DFT results

## FeGa2S4 [I-4]
r2SCAN+rVV10 results
calculated bandgap energy: 0.63 eV

## Lu$_{5}$Li$_{3}$O$_{9}$ [Pc, monoclinic]
HSE results
V/N: 12.5 Å³ per atom

## LiMnSiO4 [Cmcm]
r2SCAN+U results
largest atomic magnetic moment: 3.31 Bohr magnetons
μ_0M_s: 0.00 T
min(E$_{non}$-FM) − E$_{FM}$: -2 meV per magnetic atom

## Be$_{2}$ZnN$_{2}$ [I4/mmm, tetragonal]
GGA-PBEsol results
V/N: 10.0 Å³ per atom

## gadolinium oxyhydroxide [Pmn2$_{1}$, orthorhombic]
r2SCAN+rVV10 results
calculated minimum direct band gap: 4.30 eV

## NaAl(CO3)2 [R-3]
r2SCAN+rVV10 results
crystal density: 2.97 g/cm³
E$_{hull}$ (compound itself excluded from the hull): -90 meV atom⁻¹
cohesive energy (E$_{coh}$): 5.87 eV per atom

## Cr$_{3}$In$_{2}$O$_{12}$ [R32, rhombohedral]
r2SCAN+U results
formation energy: -1.67 eV per atom

## Mo$_{2}$VP$_{3}$ [P6$_{3}$/mmc, hexagonal]
r²SCAN results
modulus of elasticity in shear: 145 GPa
Young's modulus: 354 GPa

## NiCs$_{3}$GeO$_{5}$ [Cc, monoclinic]
r2SCAN+U results
largest atomic magnetic moment: 0.78 Bohr magnetons
μ_0M_s: 0.00 T
min(E$_{non}$-FM) − E$_{FM}$: -3 meV per magnetic atom

## RbIF$_{6}$ [Fm$\bar{3}$m, cubic]
HSE results
net magnetic moment μ: 0.00 μB per atom

## PtScSi$_{2}$ [Pnma, orthorhombic]
r²SCAN results
calculated bandgap energy: 0.00 eV

## CaEuBeO3 [C2/m]
the learned potential PET-OMATPES, at its own relaxed structure and not DFT's results
volume V from ML-potential-only geometry optimization: 13.08 Å³ per atom
energy of formation from structural optimisation using only a machine-learning force field: -2.962 eV per atom
energy relative to competing phases after MLIP-only relaxation: 130 meV atom⁻¹

## HgTlSi5As3 [P3m1]
r2SCAN+rVV10 results
B$_{0}$: 36 GPa

## yttrium oxyborate [Cmc2$_{1}$, orthorhombic]
PBE0 results
V/N: 12.1 Å³ per atom

## Lu$_{2}$TaO$_{6}$H [Pc, monoclinic]
HSE results
crystal density: 9.04 g/cm³
E$_{hull}$ (compound itself excluded from the hull): 32 meV atom⁻¹

## MgKAs [P6$_{3}$/mmc, hexagonal]
HSEsol results
V/N: 28.8 Å³ per atom

## Zn$_{3}$Sr$_{2}$BaSi$_{3}$ [P$\bar{6}$m2, hexagonal]
r²SCAN results
formation energy: -0.48 eV per atom

## HgIBr [P213]
r2SCAN+D4 results
V/N: 39.4 Å³ per atom

## AuCa$_{6}$N$_{3}$Br$_{2}$ [P$\bar{3}$m1, trigonal]
r²SCAN results
net magnetic moment μ: 0.00 μB per atom

## Ni5MnO6 [P-3m1]
r2SCAN+U results
formation energy: -1.35 eV per atom

## CuPaPO [P4/nmm, tetragonal]
r²SCAN results
formation energy: -1.95 eV per atom

## dihafnium sulfide [P6$_{3}$/mmc, hexagonal]
r2SCAN+rVV10 results
net magnetic moment μ: 0.00 μB per atom

## BiInK$_{2}$ [C2/c, monoclinic]
r²SCAN results
net magnetic moment μ: 0.00 μB per atom

## YbBa$_{2}$I$_{6}$ [P$\bar{6}$2m, hexagonal]
r2SCAN+rVV10 results
crystal density: 5.85 g/cm³
E$_{hull}$ (compound itself excluded from the hull): 36 meV atom⁻¹
cohesive energy (E$_{coh}$): 3.65 eV per atom

## Fe$_{2}$CuKS$_{4}$ [P2, monoclinic]
r²SCAN results
net magnetic moment μ: 0.00 μB per atom

## KFe2F7 [I4/mmm]
r2SCAN+U fit to orders results
magnon band width W$_{mag}$ (fit to spin configurations): 34 meV
Curie-Weiss temperature from energy mapping: -346 K
spin-wave speed c from a spin model fitted to the energies of magnetic orderings: 13.9 km s⁻¹
T_N^MF (total-energy mapping): 330 K

## TiMgSeCl$_{3}$ [P3m1, trigonal]
r2SCAN+U+rVV10 results
E$_{hull}$ (compound itself excluded from the hull): 28 meV atom⁻¹

## CuLu$_{2}$O$_{4}$ [Cmce, orthorhombic]
r²SCAN results
crystal density: 9.47 g/cm³
cohesive energy (E$_{coh}$): 6.36 eV per atom

## AlCu$_{2}$ZrY [P4$_{2}$/mnm, tetragonal]
r²SCAN results
V/N: 18.4 Å³ per atom

## ZrCaLi$_{2}$O$_{4}$ [I$\bar{4}$m2, tetragonal]
HSE results
V/N: 11.9 Å³ per atom

## Sn$_{2}$PO$_{4}$I [Ama2, orthorhombic]
r2SCAN+rVV10 results
modulus of elasticity in shear: 17 GPa
Young's modulus: 44 GPa

## MoLa$_{2}$O$_{6}$ [I$\bar{4}$2m, tetragonal]
r²SCAN results
V/N: 16.6 Å³ per atom
expt.: volume 14.85 Å³/atom (diffraction)